Calculated properties

With GW (G₀W₀@HSE06), we obtain for BaB2SiS6 [P1] a computed direct band gap of 4.512 eV. Calculations on 8H-ZnS [P63mc] (+1.6% biaxial strain in the (11-20) plane, other dimensions held) with TM yield a computed direct band gap of 2.097 eV. In the lab, unstrained ZnS (8H, P63mc) shows a band gap of 3.83 eV. With PBEsol, we obtain for Lu2WO6 [I-42m] a computed direct band gap of 4.106 eV. Calculations on hexagonal diamond silicon with HSE06 yield a computed direct band gap of 1.681 eV. When Si (phase not stated) is measured, the smallest direct gap is 3.4 eV (4 K). With revPBE0, we obtain for Cs2LuAgBr6 [Fm-3m] a computed direct band gap of 5.379 eV. Calculations on LiNO3 [R-3c] with DD-RSH-CAM yield a computed direct band gap of 9.294 eV. With HSE06, we obtain for In2SnTe [I-42d] a computed direct band gap of 0.231 eV. Calculations on NaInCl4 (sodium tetrachloroindate) [I-4] with GW (G₀W₀@HSE06) yield a computed direct band gap of 7.271 eV. Calculations on Sn4GeTe5 [I4] with HISS yield a computed direct band gap of 0.875 eV. With HSE06, we obtain for In2CH2 [P-3m1] a computed direct band gap of 1.795 eV, a C11 of 114.4 GPa, a C12 of 30.53 GPa, a C13 of 0.47 GPa, a C33 of 5.01 GPa and a C44 of 0.27 GPa. Calculations on cubic strontium fluoride [Fm-3m] ([001], [110] shear strain component = +1.5%) with HSE06 yield a computed direct band gap of 9.093 eV. Calculations on TlAsSe2 [R3m] with HSE06 yield a computed direct band gap of 0.986 eV. Calculations on BeZn5S3Te3 [P3m1] with LDA (remark: doubtful: the gap is so narrow that the bands may be crossed or inverted) yield a computed direct band gap of 0.144 eV. With HSE06, we obtain for B20 RuGe [P213] (-0.5% axial strain in the [110] direction) a computed direct band gap of 0.722 eV. Experimentally, unstrained RuGe (B20 cubic, P213) has a band gap of 0.15 eV (ceramic, electrical resistivity). With mBJ, we obtain for YScAl2N4 [R3m] (-2.4% biaxial strain in the (10-10) plane) a computed direct band gap of 1.952 eV. With evGW0@PBEsol, we obtain for MgAl2TiO6 [R3] (-2.4% axial strain in the [0001] direction) a computed direct band gap of 6.545 eV. With ωB97X, we obtain for Mg4SnSiO8 [I-4] a computed direct band gap of 9.709 eV. With r2SCAN+D3(BJ), we obtain for ZrTiSnS6 [P3m1] a computed direct band gap of 0.772 eV. With RS-DDH, we obtain for SnS2 (tin disulfide) [Fd-3m] (-3.6% axial strain in the [001] direction) a computed direct band gap of 2.178 eV. When unstrained SnS2 (CdI2 type (C6), P-3m1) is measured, the smallest direct gap is 2.88 eV (direct transition, optical absorption). With optB88-vdW, we obtain for LiGaSSe [Cm] a computed direct band gap of 0.713 eV. With r²SCAN, we obtain for MgZnO2 [Pmmn] a computed direct band gap of 3.644 eV. Experiment gives MgZnO2 (alloy, P63mc) a band gap of 4.5 eV (film). With GFN1-xTB (tight binding), we obtain for h-boron nitride (ε = +1% along [11-20], all other strain components zero) a computed direct band gap of 3.993 eV. In experiments on BN (hexagonal (layered), P63/mmc), the smallest direct gap is 6.42 eV (film, 300 K, photocurrent excitation spectroscopy). Calculations on GaAlN2 [P-4m2] (ε_biax = -0.8% in the (001) plane) with HSE06 yield a computed direct band gap of 4.140 eV, an E(ε) − E(0) of 1.264 meV atom⁻¹ and a mean in-plane normal stress in the tension-positive convention of -2.350 GPa. Calculations on In2B2P3Sb [R3m] with HSE06 (remark: doubtful) yield a computed direct band gap of 0.359 eV. With LDA, we obtain for BaSrAuAs [F-43m] (on the lattice of BaSrAuSb) a computed direct band gap of 0.750 eV. Calculations on GeSi5N8 [F-43m] (at 2 GPa) with GW (G₀W₀@r2SCAN) yield a computed direct band gap of 5.193 eV. With MS2, we obtain for NaSrSCl [R3m] a computed direct band gap of 3.832 eV. Calculations on AgC2N3 (silver dicyanamide) [Cmcm] with HSE06+D3 yield a computed direct band gap of 4.756 eV. Calculations on Mg3CdS4 [R-3m] (lattice parameters set to Mg3ZnS4 values) with WC yield a computed direct band gap of 2.280 eV. With HSE06, we obtain for Mg3BN3 (magnesium boron nitride) [P4/mmm] ([110], [001] shear strain component = +2.4%) a computed direct band gap of 1.532 eV. Calculations on SnBi4S7 [P-3m1] with LDA yield a computed direct band gap of 0.550 eV. With HSE06, we obtain for Cs2KLa3Te6 [C2/m] a computed direct band gap of 2.599 eV.